## SrAu2SnSe4 (I222, #23), (010) facet, 19.7 Å film
r²SCAN results
computed smallest direct gap: 1.350 eV

## ZrSnSSe3 (Pm)
HSE06+D3 results
computed smallest direct gap: 1.680 eV

## RbNaSe (P4/nmm, #129), (100) facet, 4.8 Å film
HSE06 results
computed smallest direct gap: 2.157 eV

## NaAlSe2 (C2/c, #15)
PBEsol results
computed smallest direct gap: 2.491 eV

## In3P2As (Cc, #9), (010) facet, 12.6 Å film
PBEsol results
computed smallest direct gap: 0.890 eV

## La2CrO6 (C2/c, #15), (001) facet, 8.0 Å film
r2SCAN+rVV10 results
computed smallest direct gap: 2.242 eV
experiment: bulk La2CrO6 (C2/c): band gap = 2.39 eV (powder, diffuse reflectance absorption edge)

## Ra2TeH2, film, in (101) orientation,, about 8 Å thick (on the ordered crystal's own axes)
HSE12s results
computed smallest direct gap: 2.166 eV

## Na3Ba3AsSb2, film, in (10-10) orientation,, about 7 Å thick (on the ordered crystal's own axes), with Ca for the outermost Ba
HSE12 results
computed smallest direct gap: 0.786 eV

## Sc2InAl2N5 (Imm2)
PBEsol results
computed smallest direct gap: 1.413 eV

## Cu2CdGeS3Se (Cm), (010) surface, 7.8 Å film
LDA results
computed smallest direct gap: 1.149 eV

## HgSe (Pnma), sheet, 2 layers
r2SCAN+rVV10 results
computed smallest direct gap: 0.869 eV
experiment: bulk HgSe (F-43m): band gap = 0.0 eV (zero-gap material)

## KNCO (R3m, #160), (11-20) facet, 8.3 Å film
HLE17 results
computed smallest direct gap: 5.659 eV

## Hf2Zr2S7Se (Cm, #8), nanosheet, 1 layer
HSE12 results
remark: doubtful: the k-mesh, or the interpolation on it, may be too coarse
computed smallest direct gap: 2.218 eV

## Na3H2I (Immm, #71), (010) facet, 9.4 Å film
PBEsol results
computed smallest direct gap: 3.757 eV

## W2S3Te (C2/m), sheet, 2 layers
HISS results
computed smallest direct gap: 2.098 eV
hole mass (harmonic mean over directions): 0.660 m_e

## ZnTe (F-43m, #216), (110) facet, 12.8 Å film
r²SCAN results
computed smallest direct gap: 2.149 eV
experiment: bulk ZnTe (sphalerite, F-43m): band gap = 2.25 eV (at Γ)

## Ge2SeTe (Pmc21, #26), nanosheet, 1 layer
GW (G0W0@r2SCAN) results
computed smallest direct gap: 1.589 eV

## Cd3Zn2S5 (Imm2), (100) surface, 7.9 Å film
PBEsol results
computed smallest direct gap: 1.890 eV

## In2AlN3 (I-4m2, #119), (100) facet, 6.7 Å film
HSE12 results
computed smallest direct gap: 1.909 eV

## MoSeTe (P63mc, #186), nanosheet, 2 layers
evGW0@r2SCAN results
computed smallest direct gap: 1.297 eV

## wolframite-type MgWO4 (P2/c), (001) surface, 4.9 Å film
PBE0@PBE results
computed smallest direct gap: 7.027 eV
experiment: MgWO4 (P2/c): optical gap = 4.17 eV (at an unstated temperature, by ultraviolet–visible spectroscopy, on a sample made by solid-state reaction)

## CsVCl6 (C2/m, #12)
HSE03 results
computed smallest direct gap: 1.834 eV

## Tl5BiSe4 (C2/m, #12), (010) facet, 8.6 Å film
PBEsol results
computed smallest direct gap: 1.058 eV

## RbSb2Se4 (P-1, #2)
PBEsol results
remark: doubtful: it relaxed to a cell whose proportions differ from the given one's by over 8%
computed smallest direct gap: 1.247 eV

## Zr3TiO8 (Cmmm, #65), (010) facet, 10.2 Å film
r2SCAN+D3(BJ)-ATM results
computed smallest direct gap: 2.201 eV

## Ga5AlP4As2 (Cm, #8), (010) facet, 5.8 Å film
r²SCAN results
computed smallest direct gap: 0.829 eV

## Mg2ZnTe3 (Cc, #9)
rev-vdW-DF2 results
computed smallest direct gap: 1.861 eV

## RhPoBr (C2/m, #12), nanosheet, 3 layers
HSE06+D3 results
computed smallest direct gap: 1.703 eV

## InGaAl3Sb5 (Cm, #8)
r²SCAN results
computed smallest direct gap: 1.103 eV

## RaCa2As2 (P-3m1), (10-11) surface, 11.2 Å film
vdW-DF-cx results
computed smallest direct gap: 1.348 eV

## CdGaNO (Pca21, #29), (100) facet, 11.6 Å film
HSE06 results
computed smallest direct gap: 1.858 eV

## NaIrS2 (P-3m1), (11-20) surface, 7.3 Å film
HISS results
computed smallest direct gap: 1.806 eV